{"formula": "Y-Pt-Zn compound Y2PtZn", "sg": "#123", "case": "(001) in-plane biaxial strain of -0.5%", "xc": "DFT (PBEsol)", "density of states within about 0.2 eV of the Fermi energy [states/eV per atom]": 0.610, "Fermi velocity averaged over the Fermi surface [10⁵ m/s]": 4.431, "strain energy per atom [meV per atom]": 0.621, "mean in-plane stress (negative in compression) [GPa]": -0.764}
{"formula": "niobium sulfide NbS2", "sg": "#164", "xc": "GFN1-xTB (tight binding)", "density of states within about 0.2 eV of the Fermi energy [states/eV per atom]": 1.103, "Fermi velocity averaged over the Fermi surface [10⁵ m/s]": 2.107, "isotropic shear modulus μ (Hill approximation) [GPa]": 31.57, "Hill Young's modulus E_H [GPa]": 83.71, "single-crystal elastic constant C11 [GPa]": 119.3, "single-crystal elastic constant C12 [GPa]": 41.13}
{"formula": "B2 MgAu", "sg": "Pm-3m", "xc": "DFT (LDA)", "density of states within about 0.2 eV of the Fermi energy [states/eV per atom]": 0.281, "Fermi velocity averaged over the Fermi surface [10⁵ m/s]": 13.47}
{"formula": "titanium nitride TiN", "case": "under uniaxial strain of +1.6% in the [111] direction", "xc": "GFN1-xTB (tight binding)", "strain energy per atom [meV per atom]": 2.056, "applied uniaxial stress (σ > 0 for tension) [GPa]": 4.253}
{"formula": "Au", "xc": "DFT (LDA)", "volume [Å³ per atom]": 16.8, "measured": "volume 16.88 Å³/atom (293 K, diffraction)"}
{"formula": "copper phosphide CuP2", "sg": "#14", "xc": "DFT (LDA)", "remark": "doubtful", "hole effective mass m_h* harmonically averaged over directions [m_e]": 0.358}
{"formula": "2H-GeSi", "case": "under uniaxial strain of -3% in the [11-20] direction", "xc": "PW91", "minimum optical phonon frequency ω_min at the Γ point (imaginary modes negative) [cm-1]": 68.26}
{"formula": "TiSnTaS6", "sg": "P3m1", "case": "+2% biaxial strain in the (0001) plane", "xc": "r2SCAN+D3(BJ)", "length of lattice vector a [Å]": 3.551, "lattice parameter c [Å]": 17.34, "mass density [g cm⁻³]": 4.733, "avg. NN distance r_NN [Å]": 2.498, "minimum distance from S to its nearest neighbors [Å]": 2.452, "longest S–neighbour distance in the first coordination sphere [Å]": 2.542}
{"formula": "manganese gallium nitride Mn3GaN", "sg": "#221", "case": "(001) in-plane biaxial strain of +1.5%", "xc": "DFT (LDA)", "density of states within about 0.2 eV of the Fermi energy [states/eV per atom]": 0.743, "spin polarisation in the vicinity of the Fermi level [%]": -27.21, "highest spin magnetic moment among all atomic sites [Bohr magnetons]": 1.024, "measured": "unstrained Mn3GaN (cubic, Pm-3m): ordered moment 2.34 μB (for Mn, 4.2 K)"}
{"formula": "BrCa2Cl3", "sg": "#187", "xc": "DFT (PBE)", "volume [Å³ per atom]": 35.9}
{"formula": "tungsten molybdenum oxide WMoO6", "sg": "#11", "case": "(001) in-plane biaxial strain of +2.25%", "xc": "rev-vdW-DF2", "volume [Å³ per atom]": 12.9}
{"formula": "marcasite-type RuP2", "sg": "Pnnm", "case": "+3% uniaxial strain along [100], other dimensions held", "xc": "MACE-MPA-0+D3(BJ) (machine-learned potential)", "minimum optical phonon frequency ω_min at the Γ point (imaginary modes negative) [cm-1]": 145.9}
{"formula": "yttrium scandium aluminum oxide Y2ScAlO6", "sg": "#187", "case": "external pressure of 1.5 GPa", "xc": "DFT (PBEsol)", "calculated smallest direct gap [eV]": 3.108}
{"formula": "rock-salt AsLa", "sg": "#225", "xc": "PET-OMat-S (machine-learned potential)", "volume [Å³ per atom]": 29.7, "measured": "volume 29.09 Å³/atom (diffraction)"}
{"formula": "vanadium manganese aluminum oxide VMn2AlO6", "sg": "#146", "xc": "DFT (PBE)", "remark": "not the ground state", "formation energy [eV per atom]": -2.09}
{"formula": "Hg2Mg3S4Se", "sg": "R3m", "case": "+2% biaxial strain in the (0001) plane", "xc": "PW91", "volume [Å³ per atom]": 25.9}
{"formula": "SnSi3", "sg": "P3m1", "xc": "PET-OMAD-S (machine-learned potential)", "volume [Å³ per atom]": 23.2}
{"formula": "SnH", "sg": "P42/mmc", "xc": "DFT (PBE)", "volume [Å³ per atom]": 17.0}
{"formula": "CsCl-type LiPd", "sg": "Pm-3m", "xc": "MACE-MPA-0 (machine-learned potential)", "remark": "without LO-TO splitting", "highest phonon wavenumber at q = 0 (without LO–TO splitting) [cm-1]": 351}
{"formula": "indium gallium phosphide In2GaP3", "sg": "#44", "case": "in the In2GaAs3 lattice", "xc": "SevenNet-0 (machine-learned potential)", "minimum optical phonon frequency ω_min at the Γ point (imaginary modes negative) [cm-1]": 74.00}
{"formula": "Ti-Mo compound TiMo", "sg": "#25", "xc": "DFT (PBE)", "density of states within about 0.2 eV of the Fermi energy [states/eV per atom]": 1.135}
{"formula": "hexagonal diamond Si", "sg": "P63/mmc", "xc": "EDIP (force field)", "volume [Å³ per atom]": 20.0, "measured": "Si (Fd-3m): volume 20.02 Å³/atom (diffraction)"}
{"formula": "AlO4P", "sg": "#82", "case": "(001) biaxial strain, ε_∥ = +2%, ε_⊥ = 0", "xc": "DFT (PBEsol)", "minimum optical phonon frequency ω_min at the Γ point (imaginary modes negative) [cm-1]": 100.1, "orientationally averaged electronic relative permittivity ε_r,∞": 2.128, "zero-frequency electronic refractive index (directional average)": 1.459, "birefringence n_∥ − n_⊥ relative to the optic axis": 0.000, "measured": "unstrained AlO4P (P3221): electronic permittivity 2.32 (in the basal plane, optical value quoted from Weber's handbook); unstrained AlO4P (berlinite, P3121): refractive index 1.524 (mean of ordinary and extraordinary indices, wavelength not clearly stated)"}
{"formula": "B2N3Sc", "sg": "#194", "xc": "rev-vdW-DF2", "volume [Å³ per atom]": 11.2}
{"formula": "PdNi3Ge2Si2", "sg": "Pm", "xc": "DFT (LDA)", "formation energy [eV per atom]": -0.44}
{"formula": "cesium gold bromide CsAu2Br3", "sg": "#63", "xc": "DFT (PBE)", "volume [Å³ per atom]": 36.4}
{"formula": "vanadium niobium carbide V3NbC4", "sg": "#123", "xc": "DFT (PBE)", "formation energy [eV per atom]": -0.46}
{"formula": "titanium tin selenide TiSnSe4", "sg": "#164", "xc": "DFT (LDA)", "density of states within about 0.2 eV of the Fermi energy [states/eV per atom]": 0.227, "isotropic shear modulus μ (Hill approximation) [GPa]": 22.37, "Hill Young's modulus E_H [GPa]": 56.78, "single-crystal elastic constant C11 [GPa]": 123.9, "single-crystal elastic constant C12 [GPa]": 32.23, "single-crystal elastic constant C13 [GPa]": 18.73}
{"formula": "molybdenum tin sulfide Mo3SnS8", "sg": "#187", "xc": "GFN1-xTB (tight binding)", "remark": "doubtful: it relaxed to a cell whose proportions differ from the given one's by over 8%", "volume [Å³ per atom]": 17.5}
{"formula": "15R-SZn", "xc": "DFT (r2SCAN)", "volume [Å³ per atom]": 19.6, "measured": "volume 19.85 Å³/atom (15-layer polytype, diffraction)"}
{"formula": "titanium tantalum silicide TiTaSi2", "sg": "#71", "case": "(010) in-plane biaxial strain of +2%", "xc": "DFT (PBE)", "longest Si–neighbour distance in the first coordination sphere [Å]": 2.964, "strain along the (010) plane normal [%]": -1.921}
{"formula": "strontium chromium nitride Sr3CrN3", "sg": "#176", "case": "under uniaxial strain of +1% in the [0001] direction", "xc": "DFT (PBE)", "length of lattice vector a [Å]": 7.795, "lattice parameter c [Å]": 5.305, "mass density [g cm⁻³]": 4.246, "avg. NN distance r_NN [Å]": 2.146, "minimum distance from N to its nearest neighbors [Å]": 1.728, "longest N–neighbour distance in the first coordination sphere [Å]": 1.728, "measured": "unstrained Sr3CrN3 (P63/m): a = 7.724, c = 5.249 Å (single crystal, single-crystal X-ray diffraction)"}